{"compound": "Be3Zn4S5Se2", "space_group": "R3m, no. 160", "method": "DFT-PBEsol", "volume [Å³ per atom]": 18}
{"compound": "ordered In0.75Ga0.25As0.75P0.25", "space_group": "P4/mmm, no. 123", "system": "+2.4% equibiaxial strain in (001)", "method": "DFT-r2SCAN", "volume [Å³ per atom]": 22}
{"compound": "ordered AlTe0.5Se0.5", "space_group": "P3m1, no. 156", "method": "SevenNet-0+D3(BJ) (machine-learned potential)", "volume [Å³ per atom]": 27}
{"compound": "C4H12P10S8", "space_group": "P-1, no. 2", "system": "under 2 GPa pressure", "method": "r2SCAN+rVV10", "volume [Å³ per atom]": 15}
{"compound": "Ti3Pt3Ge2Si", "space_group": "Imm2", "system": "-0.8% biaxial strain in the (001) plane", "method": "DFT-PBEsol", "volume [Å³ per atom]": 17}
{"compound": "Mo3Ir2Ni", "space_group": "P-6m2", "method": "PET-OMat-S (machine-learned potential)", "volume [Å³ per atom]": 15}
{"compound": "Ru2NiCuAl2", "space_group": "P4mm, no. 99", "method": "DFT-r2SCAN", "volume [Å³ per atom]": 13}
{"compound": "tetradymite-type Sb2SeTe2", "space_group": "R-3m", "system": "-1% biaxial strain in the (11-20) plane", "experimental value": "unstrained Sb2SeTe2 (R-3m): volume = 30.32 Å³/atom (302 K, diffraction)", "method": "SCAN+rVV10", "volume [Å³ per atom]": 30}
{"compound": "urea (CH4N2O)", "space_group": "P-421m, no. 113", "experimental value": "volume = 9.11 Å³/atom (293 K, diffraction)", "method": "DFT (LDA)", "volume [Å³ per atom]": 8}
{"compound": "SnNi5", "space_group": "P-62m", "method": "DFT-r2SCAN", "remark": "doubtful", "volume [Å³ per atom]": 12}
{"compound": "CoPt5Zn4", "space_group": "P4/mmm, no. 123", "method": "DFT-PBEsol", "volume [Å³ per atom]": 14}
{"compound": "Mg2Y3", "space_group": "P4/mmm", "system": "at 6 GPa", "method": "optB88-vdW", "volume [Å³ per atom]": 25}